Simulation summary

Q: What does DFT (PBEsol) give for 3R-silver indium oxide (-1.6% (11-20) biaxial strain)?
A: The theoretical bandgap is 0.31 eV.
When unstrained AgInO2 (3-layer polytype, R-3m) is measured, the band gap is 2.05 eV (powder, diffuse reflectance).

Q: What does HSE06 hybrid DFT give for KRb2Ag3Sb2 [R-3m] (remark: doubtful: it includes the strain energy of another functional's geometry)?
A: The mixing enthalpy with respect to R-3m K3Ag3Sb2 and R-3m Rb3Ag3Sb2 is 16.07 meV/atom.